DFT results

Calculations on AgMn(CO3)2 in P-1 with r²SCAN+U yield a mass per unit volume of 4.30 g cm⁻³ and an E_hull (compound itself excluded from the hull) of -3 meV/atom. With r²SCAN, we obtain for NiAs2O6 in P-31m a site magnetic moment (max.) of 1.71 μB, a saturation magnetic polarisation Js of 0.00 T and an energy advantage of parallel spin alignment over the best alternative arrangement of -11 meV per magnetic atom. When it is measured, the ordered moment is 2.11 μB (for Ni). With PBE, we obtain for NaAlI4 in P-42c a net spin moment of 0.00 μB/atom. With PBE, we obtain for ZnBe2Cl6 in Fdd2 a mass per unit volume of 2.01 g cm⁻³, an E_hull (compound itself excluded from the hull) of 8 meV/atom and a cohesive energy of 3.28 eV per atom. Calculations on PtTe2Br6 in P-1 with HSE06 yield a theoretical minimum direct energy gap of 2.11 eV. Calculations on Rb2FeCl6 in I4/mmm with PBE yield a net spin moment of 0.22 μB/atom. With PBE, we obtain for Ni2Rh in Immm an E_f of 0.03 eV per atom. Calculations on SeOF2 in Ama2 with r²SCAN yield an atomic volume of 16.9 Å³ per atom. As measured, SeOF2 (Pca21) has a volume of 16.44 Å³/atom (diffraction). With LDA, we obtain for Er5C2N2 in C2/m a mass per unit volume of 10.31 g cm⁻³ and a DOS at EF of 0.57 per eV per atom. Calculations on ordered GeSe0.5S0.5 in P21/m with vdW-DF3-opt2 yield an atomic volume of 22.1 Å³ per atom. With r²SCAN+U, we obtain for satterlyite (Fe2(PO4)(OH)) a mass per unit volume of 3.93 g cm⁻³ and an E_hull (compound itself excluded from the hull) of -12 meV/atom. With r²SCAN, we obtain for TiPtGa in P63/mmc (treated as non-magnetic) an atomic volume of 15.4 Å³ per atom. With PBEsol, we obtain for Ca7Ru3 in P63mc a net spin moment of 0.00 μB/atom. Calculations on Mn2OSe in P-4m2 with r²SCAN+rVV10 yield a mass per unit volume of 5.04 g cm⁻³, an E_hull (compound itself excluded from the hull) of 43 meV/atom and a cohesive energy of 4.50 eV per atom. With r²SCAN, we obtain for Tl2OsF6 in C2/m a mass per unit volume of 7.99 g cm⁻³, an E_hull (compound itself excluded from the hull) of 5 meV/atom and a cohesive energy of 3.94 eV per atom. Calculations on AlAsO4 in Pbcn with r²SCAN yield an E_f of -2.03 eV per atom. Measurements on AlAsO4 (P3121) find a formation enthalpy of -1431.1 kJ/mol, or -2.4721 eV/atom (298.15 K).